{"formula": "double perovskite Ba2ScNbO6", "sg": "Fm-3m", "xc": "GGA-PBEsol", "a-axis length [Å]": 8.191, "calculated density [g/cm^3]": 6.146, "mean NN distance [Å]": 2.184, "shortest Sc–X distance (X in the first shell) [Å]": 2.104, "longest Sc bond length in the first coordination shell [Å]": 2.104, "lab value": "a = 8.234 Å (X-ray powder diffraction)"}
{"formula": "Gd5Si3C", "sg": "P63/mcm", "xc": "PBE+U", "a-axis length [Å]": 8.606, "lattice parameter c [Å]": 6.482}
{"formula": "Sr3W2O9", "sg": "R-3c", "xc": "LDA", "a-axis length [Å]": 9.617, "lattice parameter c [Å]": 13.27, "calculated density [g/cm^3]": 7.263, "mean NN distance [Å]": 2.046}
{"formula": "MgCdCo4O6", "sg": "P3m1", "xc": "GGA-PBE", "a-axis length [Å]": 3.293, "lattice parameter c [Å]": 16.16, "calculated density [g/cm^3]": 5.126, "mean NN distance [Å]": 1.985, "shortest Cd–X distance (X in the first shell) [Å]": 2.195, "longest Cd bond length in the first coordination shell [Å]": 2.262}
{"formula": "TaMoS2Se2", "sg": "P-6m2", "case": "(0001) biaxial strain, ε = -1.5%", "xc": "PBE+D3(BJ)", "a-axis length [Å]": 3.235, "lattice parameter c [Å]": 12.40, "calculated density [g/cm^3]": 7.371, "mean NN distance [Å]": 2.490, "shortest Mo–X distance (X in the first shell) [Å]": 2.419, "longest Mo bond length in the first coordination shell [Å]": 2.419}
{"formula": "Pb2HfZrO6", "sg": "P4/mmm", "case": "external pressure of 5 GPa", "xc": "GGA-PBE", "a-axis length [Å]": 4.129, "lattice parameter c [Å]": 8.261, "calculated density [g/cm^3]": 9.197, "mean NN distance [Å]": 2.231}
{"formula": "ordered Si0.5Ge0.5O2", "sg": "I4_1md", "case": "uniaxial strain ε = -2% along [001]", "xc": "GGA-PBEsol", "a-axis length [Å]": 6.141, "lattice parameter c [Å]": 5.456, "calculated density [g/cm^3]": 5.317, "mean NN distance [Å]": 1.772, "shortest Ge–X distance (X in the first shell) [Å]": 1.850, "longest Ge bond length in the first coordination shell [Å]": 1.896}
{"formula": "TiNiGeSi", "sg": "Pm", "case": "+1.6% biaxial strain in the (001) plane", "xc": "GGA-PBEsol", "a-axis length [Å]": 6.037, "b-axis lattice constant [Å]": 2.930, "lattice parameter c [Å]": 6.403, "calculated density [g/cm^3]": 6.081, "mean NN distance [Å]": 2.425, "shortest Ti–X distance (X in the first shell) [Å]": 2.578}
{"formula": "NbVO5", "sg": "Pmn2_1", "xc": "GGA-PBE", "a-axis length [Å]": 3.721, "lattice parameter c [Å]": 12.38, "calculated density [g/cm^3]": 3.913, "mean NN distance [Å]": 1.764}
{"formula": "Zr3Al3C5", "sg": "P6_3/mmc", "case": "uniaxial strain ε = -1% along [1-100]", "xc": "GGA-PBE", "a-axis length [Å]": 3.333, "lattice parameter c [Å]": 27.75, "calculated density [g/cm^3]": 5.127, "mean NN distance [Å]": 2.142, "shortest C–X distance (X in the first shell) [Å]": 1.929, "longest C bond length in the first coordination shell [Å]": 2.381, "lab value": "unstrained Zr3Al3C5 (P63/mmc): a = 3.347, c = 27.642 Å (powder, X-ray diffraction), density = 5.02 g/cm³ (ceramic)"}
{"formula": "K2EuIn7", "sg": "Cmcm", "xc": "PBE+U", "a-axis length [Å]": 5.111, "b-axis lattice constant [Å]": 12.11, "lattice parameter c [Å]": 20.14}
{"formula": "CaPbTi2O6", "sg": "P4mm", "xc": "GGA-PBE", "a-axis length [Å]": 5.382, "lattice parameter c [Å]": 4.630, "calculated density [g/cm^3]": 5.435, "mean NN distance [Å]": 1.979}